Simulation summary

formula & space group & case & method & result & experiment \\
\hline
2H-LiNbS2 & - & - & DFT-PBE & unit-cell edge length a 3.371 Å; c-axis length 12.91 Å; density ρ 4.285 g/cc; nearest-neighbor distance averaged over all atoms 2.516 Å; minimum first-shell coordination distance d_min of Nb 2.503 Å; distance from niobium to the furthest atom in its first coordination sphere 2.503 Å & a = 3.331, c = 12.9 Å \\
Mn2AlB2 MAB phase & - & +1.2% [100] uniaxial strain & DFT-PBE & unit-cell edge length a 2.928 Å; b-axis lattice constant 11.01 Å; c-axis length 2.825 Å; density ρ 5.779 g/cc; nearest-neighbor distance averaged over all atoms 2.012 Å; minimum first-shell coordination distance d_min of B 1.751 Å & Mn2AlB2 (Cmmm): a = 2.922, b = 11.072, c = 2.897 Å (powder XRD, on the paper's own axes) \\
FeMoSi2 & No. 4 & - & DFT-PBEsol & unit-cell edge length a 4.653 Å; b-axis lattice constant 4.622 Å; c-axis length 4.682 Å; density ρ 6.861 g/cc; nearest-neighbor distance averaged over all atoms 2.330 Å; angle between the a and c axes of the conventional cell 91.16 deg & - \\
MnVO3 & No. 148 & under an applied pressure of 1.5 GPa & DFT-PBE & unit-cell edge length a 5.011 Å; c-axis length 14.14 Å; density ρ 4.988 g/cc; nearest-neighbor distance averaged over all atoms 1.917 Å; minimum first-shell coordination distance d_min of Mn 2.028 Å; distance from manganese to the furthest atom in its first coordination sphere 2.201 Å & - \\
Hf3NbC2N2 & Cm & -1.5% uniaxial strain along [001] & DFT-PBE & unit-cell edge length a 10.75 Å; b-axis lattice constant 3.230 Å; c-axis length 5.494 Å; density ρ 12.02 g/cc; nearest-neighbor distance averaged over all atoms 2.239 Å; minimum first-shell coordination distance d_min of Nb 2.198 Å & - \\
C15 ZrZn2 & No. 227 & - & DFT-r2SCAN & unit-cell edge length a 7.342 Å; density ρ 7.451 g/cc; nearest-neighbor distance averaged over all atoms 2.745 Å & a = 7.396 Å (cubic, X-ray diffraction), density 7.16 g/cm³ (cubic) \\
PtPdNi2Si4 & No. 6 & ε_biax = -2% in the (001) plane & DFT-PBE & unit-cell edge length a 5.303 Å; b-axis lattice constant 3.403 Å; c-axis length 6.002 Å; density ρ 8.143 g/cc; nearest-neighbor distance averaged over all atoms 2.355 Å; minimum first-shell coordination distance d_min of Pd 2.342 Å & - \\
CrNiAs & No. 189 & ε_biax = -1.2% in the (0001) plane & DFT-PBE & unit-cell edge length a 6.141 Å; c-axis length 3.667 Å; density ρ 7.721 g/cc; nearest-neighbor distance averaged over all atoms 2.397 Å; minimum first-shell coordination distance d_min of Cr 2.502 Å; distance from chromium to the furthest atom in its first coordination sphere 2.854 Å & unstrained CrNiAs (P-62m): a = 6.102, c = 3.654 Å (diffraction) \\
Gd2Au3In5 & P-4m2 & - & PBE+U & unit-cell edge length a 4.585 Å; c-axis length 11.84 Å & - \\
Co15Al4 & No. 123 & - & DFT-PBEsol & unit-cell edge length a 3.546 Å; c-axis length 16.95 Å; density ρ 7.731 g/cc; nearest-neighbor distance averaged over all atoms 2.434 Å; minimum first-shell coordination distance d_min of Al 2.485 Å; distance from aluminum to the furthest atom in its first coordination sphere 2.508 Å & - \\
Pb3S2Se & No. 139 & - & DFT-PBEsol & unit-cell edge length a 4.225 Å; c-axis length 17.90 Å; density ρ 7.946 g/cc; nearest-neighbor distance averaged over all atoms 2.947 Å; minimum first-shell coordination distance d_min of Se 2.988 Å; distance from selenium to the furthest atom in its first coordination sphere 3.042 Å & - \\
Ru4Ir3 & No. 156 & -1.5% [11-20] uniaxial strain & DFT-PBEsol & unit-cell edge length a 2.706 Å; c-axis length 30.21 Å; density ρ 17.18 g/cc; nearest-neighbor distance averaged over all atoms 2.629 Å; minimum first-shell coordination distance d_min of Ir 2.641 Å; distance from iridium to the furthest atom in its first coordination sphere 2.732 Å & - \\